Task: estimate the r2SCAN result for ErRh₂Si₂ (space group I4/mmm).
Answer: resistivity ρ_a at T = 300 K 25 micro-ohm cm and ρ (I ∥ c) at 300 K 12 micro-ohm cm

Q: What does r2SCAN give for A15 Zr3Au (space group Pm-3n)?
A: The zero-point volume expansion is 0.24 % of volume, the equilibrium volume at 300 K is 21.07 Å3/atom, the mass density at 300 K is 9.27 g/cm3, the static bulk modulus is 124 GPa, the bulk modulus of elasticity at 0 K is 122 GPa and the bulk modulus of elasticity at 300 K is 120 GPa.
Experiment gives it a volume of 20.64 Å³/atom (diffraction).